Computed values

B2 TiCo in Pm-3m, cubic; HSEsol; second-order elastic constant C33 291 GPa; second-order elastic constant C44 117 GPa; second-order elastic constant C66 117 GPa; vs expt.: C44 68 GPa (rectangular parallelepiped resonance)
chromium gallium carbide (Cr2GaC) in P6_3/mmc, hexagonal; DFT (LDA); volume 10.5 Å³/atom